First-principles data

Q: What does GGA-PBE give for tetragonal lead titanate (#99) ((100) in-plane biaxial strain of +2.4%)?
A: The computed min. direct gap is 2.389 eV.

Q: What does GGA-PBEsol give for Al2Co3Pt3 (#69) (spin polarization neglected)?
A: The average volume per atom is 12.7 Å^3/atom.

Q: What does r2SCAN meta-GGA give for 4H-germanium (#194) ((0001) in-plane biaxial strain of +1%)?
A: The lowest optical phonon frequency at Γ (imaginary shown as negative) is 52.26 1/cm.

Q: What does GGA-PBE give for YGaN2 (R-3m) (remark: doubtful: the cell is unstable against strain in DFT)?
A: The elastic constant C11 is 295.0 GPa, the elastic constant C12 is 134.2 GPa, the elastic constant C13 is 85.80 GPa, the elastic constant C33 is 325.2 GPa and the elastic constant C44 is 53.17 GPa.

Q: What does GGA-PBE give for PdIn (Pm-3m)?
A: The a-axis lattice constant is 3.306 Å, the crystal density is 10.17 g/cm^3, the nearest-neighbor distance averaged over all atoms is 2.863 Å, the minimum first-shell distance around In is 2.863 Å and the maximum distance from In to its first-shell neighbors is 2.863 Å.
As measured, it has a = 3.246 Å (CsCl type).

Q: What does HSE06@PBE give for silicon tetrabromide (#215)?
A: The computed bandgap energy is 4.71 eV.

Q: What does DFT-LDA give for Sn2OF2 (C2/m) (remark: doubtful: the k-points may have missed a band edge, or a crossing of bands)?
A: The directionally averaged hole effective mass (harmonic mean) is 0.757 m₀.

Q: What does GFN1-xTB (tight binding) give for C6Si5Sn (#156) (-3% axial strain in the [0001] direction)?
A: The E_strain is 13.42 meV/atom and the axial stress under uniaxial loading (tensile positive) is -12.47 GPa.

Q: What does GGA-PBEsol give for FeNi3 (#166)?
A: The net spin moment is 1.07 μ_B/atom.
In the lab, FeNi3 (Pm-3m) shows a saturation moment per atom of 1.183 μB (magnetic induction).

Task: estimate the r2SCAN meta-GGA result for GeS6SiSn (#9).
Answer: conduction-band effective mass 0.63 m₀

Q: What does PET-OMat-S+D3(BJ) (machine-learned potential) give for GaIn5P6 (#115)?
A: The elastic constant C44 is 44.24 GPa.

Q: What does GGA-PBE give for ordered Zr0.5Ti0.5H2 (#12) ((001) in-plane biaxial strain of -1%)?
A: The density of states at the Fermi energy is 0.321 states/eV per atom, the E_strain is 0.750 meV/atom and the direction-averaged in-plane stress σip (positive for tension) is -1.166 GPa.